{"compound": "LaNi9Si2", "space_group": "I41/amd, No. 141", "method": "r2SCAN meta-GGA", "volume [Å3/atom]": 12}
{"compound": "Co2BeSi", "space_group": "P4/mmm, No. 123", "method": "r2SCAN meta-GGA", "volume [Å3/atom]": 9}
{"compound": "MnPt3B", "space_group": "Pm-3m, No. 221", "method": "r2SCAN meta-GGA", "volume [Å3/atom]": 15}
{"compound": "LaWO4", "space_group": "P2/c", "method": "r²SCAN+U", "volume [Å3/atom]": 14}
{"compound": "La8CuGa7O24", "space_group": "P-1, No. 2", "method": "HSE06 hybrid DFT", "volume [Å3/atom]": 12}
{"compound": "Zn2AlO2N", "space_group": "Cmc21, No. 36", "method": "r²SCAN+rVV10", "volume [Å3/atom]": 11}
{"compound": "Ti2CN", "space_group": "R-3m, No. 166", "method": "r2SCAN meta-GGA", "volume [Å3/atom]": 10}
{"compound": "ScInS3", "space_group": "Cmc21", "method": "r2SCAN meta-GGA", "volume [Å3/atom]": 24}
{"compound": "TlBiTe2", "space_group": "R-3m", "method": "r2SCAN meta-GGA", "volume [Å3/atom]": 36}
{"compound": "La6Mg23Sb", "space_group": "Fm-3m, No. 225", "measured": "volume 26.54 Å³/atom (298 K, diffraction)", "method": "r2SCAN meta-GGA", "volume [Å3/atom]": 27}
{"compound": "La4Mg", "space_group": "I4/mmm, No. 139", "method": "optB86b-vdW", "volume [Å3/atom]": 33}
{"compound": "Ti2PbC MAX phase", "system": "spin-restricted", "method": "r2SCAN meta-GGA", "volume [Å3/atom]": 16}
{"compound": "SmMgAu", "space_group": "P-62m, No. 189", "method": "r2SCAN meta-GGA", "volume [Å3/atom]": 23}
{"compound": "Tl4CdI6", "space_group": "P4/mnc, No. 128", "measured": "volume 37.12 Å³/atom (diffraction)", "method": "r²SCAN+rVV10", "volume [Å3/atom]": 37}
{"compound": "LiGaSe2", "space_group": "I-42d", "measured": "LiGaSe2 (Pna21): volume 22.98 Å³/atom (diffraction)", "method": "r2SCAN meta-GGA", "volume [Å3/atom]": 23}
{"compound": "Zn8GaSi7Sb16", "space_group": "I-4", "method": "HSEsol", "volume [Å3/atom]": 27}